When orthorhombic BaLuCuSe₃ in Cmcm is calculated with PET-MAD-S 1.6 (machine-learned potential), the atomic volume is 25.1 Å3/atom.

We ran r2SCAN meta-GGA on tetragonal TiTaIn₂ in P4/mmm (remark: doubtful) and found that its mean carrier speed at the Fermi energy is 3.924 10⁵ m/s.

When HfO2 in Pca21 (+2% biaxial strain in the (100) plane, other dimensions held) is calculated with DD-RSH-CAM, the computed Eg (direct) is 7.318 eV. In the lab, unstrained HfO2 (monoclinic, P21/c) shows a smallest direct gap of 5.61 eV (powder, 300 K, diffuse reflectance).

When orthorhombic Sc₄Se₃O₄ in Amm2 is calculated with MACE-MPA-0 (machine-learned potential), the enthalpy of formation is -2.76 eV/atom.

When ZnAl2Se4 in I-42m is calculated with PET-MAD-S 1.6 (machine-learned potential), the direction-averaged lattice contribution to the thermal conductivity at 300 K is 9.936 W/(m·K), the lattice contribution to the thermal conductivity normal to the c axis at 300 K is 10.53 W/(m·K), the c-axis lattice thermal conductivity at 300 K is 8.758 W/(m·K) and the lattice thermal conductivity (κxx + κyy + κzz)/3 at 300 K with one isotope per element is 10.38 W/(m·K).

When hexagonal TiC in P6/mmm is calculated with r2SCAN meta-GGA, the theoretical density is 4.672 g/cc, the mean nearest-neighbour (NN) spacing is 2.166 angstrom, the a-axis lattice constant is 4.787 angstrom, the unit-cell edge length c is 3.218 angstrom and the mean distance between the carbon site and the 5 closest atoms is 2.175 angstrom. In the lab, TiC (cubic, Fm-3m) shows a density of 4.93 g/cm³ (293 K).

When cubic ZnLaScCd in F4̄3m is calculated with HSE03, the bulk modulus K is 57 GPa.

When tetragonal Y₃Rh₂In in P4/mmm is calculated with DFT (PBEsol), the atomic volume is 21.5 Å3/atom.

When Pb4HgS3Se2 in I4mm is calculated with r2SCAN meta-GGA, the theoretical density is 7.966 g/cc, the mean nearest-neighbour (NN) spacing is 2.853 angstrom, the a-axis lattice constant is 4.242 angstrom, the unit-cell edge length c is 29.73 angstrom and the mean distance between the mercury site and the 6 closest atoms is 2.931 angstrom.

We ran r2SCAN meta-GGA on hexagonal LuCuO₂ in P6₃/mmc and found that its enthalpy of formation is -2.58 eV/atom.

When hexagonal MgCuAl in P6̄2m is calculated with optB86b-vdW, the computed band gap is 0.00 eV.

We ran vdW-DF-C09 on orthorhombic TaVGe in Fmmm (remark: doubtful: it includes the strain energy of another functional's geometry) and found that its enthalpy of formation is -0.17 eV/atom.